DFT results

PET-MAD-S 1.6 (machine-learned potential) gives ordered Ga0.4Al0.6Sb0.8As0.2 in R3m a mean atomic volume of 27.9 Å³ per atom.
PBEsol gives IrCoCdSi (110) in P4mm (6.0 Å film) a ⟨d_NN⟩ of 2.452 Å, a slab thickness d between the centres of the outermost atoms of 4.339 Å and a shortest interatomic distance d_min of 2.234 Å.
PET-MAD-S 1.6 (machine-learned potential) gives a neutral Se_i center in ordered Sn0.5Ge0.5S0.5Se0.5 in R3m (28-atom cell, from the pure elements) an E_form of 1.47 eV.
LDA predicts that CaMnO3 (100) in Pnma (5.4 Å film) (remark: not the ground state) has a maximum site-projected spin moment of 2.804 Bohr magnetons.
SevenNet-0 (machine-learned potential) predicts that ordered Si0.5Ge0.5 (11-20) in R-3m (7.9 Å film, hydrogen-capped) has a γ (relative to bulk and molecular H2) of 0.117 J/m².
PBEsol gives a Cu_Ru center (site 2 of 2) in NbRu3 in P4/mmm (under -1.6% of biaxial strain in the (001) plane, 8.33% Cu) a lattice parameter along the a axis of 3.788 Å, a c-axis length of 3.899 Å, an average distance from the impurity site to the 12 nearest atoms of 2.706 Å and a ΔV/V (per-atom volumes) of -0.577 %.
PET-MAD-S 1.6 (machine-learned potential) gives IrPdSi2 in Pmn21 an E_form of -0.66 eV/atom.
r²SCAN predicts that K2PtC2 (11-20) in P-3m1 (10.2 Å film) has a CBM depth below vacuum of 1.44 eV.
PBEsol gives HfWN2 (11-20) in P-6m2 (8.8 Å film) a specific surface energy of 2.64 J/m².
HSE06 predicts that RuCuAl in F-43m has a theoretical highest occupied to lowest unoccupied eigenvalue gap of 0.190 eV.
PBE predicts that PtNi6 (100) in C2/m (10.0 Å film) has a theoretical electronic band gap of 0.00 eV.
PBE predicts that a neutral Zn vacancy (site 4 of 4) in MgZn4O5 in R3m (30-atom cell) has an average displacement of first-nearest-neighbor atoms away from the defect site of 0.249 Å and a maximum host-atom displacement of 0.271 Å.
LDA predicts that Pt2RuNiSi4 in Pm has a theoretical electronic band gap of 0.00 eV.
rSCAN predicts that hcp Cu has a theoretical electronic band gap of 0.00 eV. As measured, Cu (Fm-3m) has a band gap of 0 eV (a metal, no gap).
PET-OMat-S+D3(BJ) (machine-learned potential) predicts that ordered SrSe0.75S0.25 in Pm-3m has a mean atomic volume of 29.3 Å³ per atom.
LDA predicts that the (11-20) surface of Ge3Si in R3m (5.9 Å film, hydrogen-capped) has a CBM depth below vacuum of 3.41 eV.
PBEsol gives TiPdGe in P-62m a lattice parameter along the a axis of 6.554 Å, a c-axis length of 3.689 Å, a volumetric mass density of 8.238 g/cm3, a ⟨d_NN⟩ of 2.550 Å and a mean interatomic distance between palladium and its 4 nearest neighbouring atoms of 2.486 Å. Experimentally, it has a = 6.603, c = 3.7 Å (X-ray diffraction).
r2SCAN+D4 gives In6AsP2Sb3 (10-10) in P31m (20.1 Å film) (remark: doubtful: it includes the strain energy of another functional's geometry) a specific surface energy of 0.46 J/m².
PBEsol predicts that ScGa2N3 in P3m1 has a theoretical largest E_g near the Fermi energy of 2.337 eV and a theoretical highest occupied to lowest unoccupied eigenvalue gap of 2.337 eV.
PET-OMat-S (machine-learned potential) predicts that IrBi2 in P21/c has a mean atomic volume of 25.8 Å³ per atom.
PBE gives LiAg2Ga (110) in Fm-3m (8.8 Å film) a theoretical electronic band gap of 0.00 eV.
PBE predicts that AgCuIn4 (100) in I422 (10.3 Å film) has a theoretical electronic band gap of 0.00 eV.
LDA gives Co4Pt3Pd in Cmmm an electronic DOS in a window of about ±0.4 eV centered on the Fermi energy of 1.280 states/eV per atom, a spin polarization P close to the Fermi level of -53.93 % and a maximum site-projected spin moment of 1.748 Bohr magnetons.
HSE06@PBE predicts that a neutral Sb_Al center (site 2 of 2) in ordered In0.25Al0.75Sb in Amm2 (32-atom cell) has a theoretical largest E_g near the Fermi energy of 0.364 eV and a theoretical highest occupied to lowest unoccupied eigenvalue gap of 0.364 eV.